Computed values

PET-OMat-S (machine-learned potential) predicts that MoCo3 (space group Pmmn) has a volume of 11.5 Å³ per atom. Measurements on MoCo3 (P63/mmc) find a volume of 11.69 Å³/atom (diffraction).